Calculated properties

crystal & symmetry & experiment & method & E_f [eV/atom] \\
\hline
ThIrGa3 & I4mm & - & r²SCAN & -0.7 \\
KTi2As2H & P4/mmm & - & r²SCAN+rVV10 & -0.8 \\
MgTiN2 & R-3m & - & r²SCAN & -1.6 \\
LuCoSn & Pnma & - & r²SCAN & -0.4 \\
Sr2YSbO6 & C2/m & - & r²SCAN & -2.9 \\
KCu5S3 & Cmcm & - & r²SCAN & -0.4 \\
Hg2Zr5N4 & P-3m1 & - & r²SCAN & -1.5 \\
LaTh3N5 & R3m & - & r²SCAN & -1.7 \\
α-UO3 & P-3m1 & UO3 (γ): formation enthalpy -1223.8 kJ/mol (298.15 K) & r²SCAN & -3.2 \\
Nb2CS2 & P3m1 & - & r²SCAN+rVV10 & -1.1 \\
YRu2 & P63/mmc & - & r²SCAN & -0.3 \\
ScHf2S6 & R-3m & - & r²SCAN & -1.7 \\
ZrAs & Fm-3m & - & r²SCAN & -1.3 \\
calcium-intercalated graphite (CaC6) & - & - & r²SCAN+rVV10 & -0.1 \\
PaOsSi3 & I4mm & - & r²SCAN & -0.6 \\
AuSe & Fmmm & AuSe (C2/m): formation enthalpy -8.36 kJ/mol (with 3–5% of the gold replaced by silver, at 298 K, by solid-state galvanic cells) & vdW-DF-cx & 0.0 \\